Simulation summary

| compound | symmetry | method | remark | result | measured |
|---|---|---|---|---|---|
| La3Ni2O7 | Cmcm | r2SCAN+U | - | ⟨q_Bader⟩(La) 2.12 e; ⟨q_Bader⟩(Ni) 1.37 e; ⟨q_Bader⟩(O) -1.30 e | - |
| CaRhPN | P4/nmm | r2SCAN | - | spectral position of the reflectivity minimum 630 nm; dip reflectance 20 % | - |
| triclinic MgAuF5 | No. 2 | r2SCAN shifted to the HSE06 gap | - | zero-frequency electronic refractive index 1.60; high-frequency relative permittivity 2.56; real refractive index (589 nm) 1.62; long-wavelength birefringence 0.236; birefringence value (Δn) at λ = 589 nm 0.259; constringence 36 | - |
| CH8AsN3O4 | P21/c | r2SCAN+rVV10 | - | number of electrons in occupied 2p states per C atom 1.8; C 2p-band center vs. VBM (occupied states) -5.96 eV; number of electrons in occupied 1s states per H atom 0.5; H 1s-band center vs. VBM (occupied states) -7.12 eV; number of electrons in occupied 4s states per As atom 0.6; As 4s-band center vs. VBM (occupied states) -9.01 eV | - |
| tetragonal CaMnCoC2 | No. 119 | r2SCAN | With all its spins parallel, the crystal lies 2.6 meV per spin above this order in r2SCAN, which is far less than in the model. So its spins don't follow the model, and none of these values can be relied on | mean Mn spin moment together with the spin it induces in its surroundings 1.8 Bohr magnetons; mean Co spin moment together with the spin it induces in its surroundings 0.43 Bohr magnetons | - |
| orthorhombic ScZrAl2 | No. 65 | r2SCAN | - | total magnetic moment per atom 0.00 μ_B/atom | - |
| GeO2 | I-42d | r2SCAN | - | average volume per atom 16.0 Å³/atom | GeO2 (P42/mnm): volume 9.26 Å³/atom (diffraction) |
| tetragonal Cs4BiSbCl12 | No. 141 | r2SCAN+rVV10 | - | DOS effective mass md* of the conduction band 9.6 m₀; effective density of states in the conduction band at 300 K 7.4e+20 cm⁻³; energy separation between the two lowest conduction bands 0.00 eV; valence-band hole effective mass 2.3 m₀; hole DOS mass mdh 2.3 m₀; valence band effective density of states Nv at 300 K 8.6e+19 cm⁻³ | - |
| trigonal AlIr2O6 | No. 150 | r2SCAN | - | total magnetic moment per atom 0.00 μ_B/atom | - |
| Ta2MoAu | P4/mmm | r2SCAN | - | density of states at the Fermi level with spin-orbit coupling 0.70 per eV per atom | - |
| tetragonal Co5GaAl2B2 | No. 127 | r2SCAN | - | E_f -0.35 eV atom⁻¹ | - |
| monoclinic Ba3YAs3 | No. 14 | r2SCAN+rVV10 | - | ⟨q_Bader⟩(Ba) 1.33 e; ⟨q_Bader⟩(Y) 1.67 e; ⟨q_Bader⟩(As) -1.88 e | - |
| hexagonal Cs2Pt | No. 194 | HSE06 | - | theoretical Eg^dir 2.59 eV; bandgap calculated with spin–orbit coupling (SOC) 2.18 eV; theoretical minimum vertical band gap in the presence of SOC 2.23 eV | - |
| monoclinic NaPb2NpO6 | No. 14 | r2SCAN | - | r2SCAN-calculated gap in the absence of spin-orbit effects 1.01 eV | - |
| orthorhombic LaVSb3 | No. 57 | r2SCAN+rVV10 | - | N_5d(EF) of La in states/(eV·La atom) 0.22; N_4f(EF) of La in states/(eV·La atom) 0.074; N_3d(EF) of V in states/(eV·V atom) 0.84; N_5s(EF) of Sb in states/(eV·Sb atom) 0.023; N_5p(EF) of Sb in states/(eV·Sb atom) 0.24 | - |
| LuCdSn | I4/mmm | r2SCAN | - | bare intraband plasma frequency ħω_p 4.05 eV; minimum unscreened plasma energy over polarizations 2.85 eV; energy of the lowest plasmon mode 12.96 eV; opaque-surface solar absorptance α_sol 45 %; visible light transmittance of a 10 nm film 20 %; spectral width of the indefinite-permittivity range 0.00 eV | - |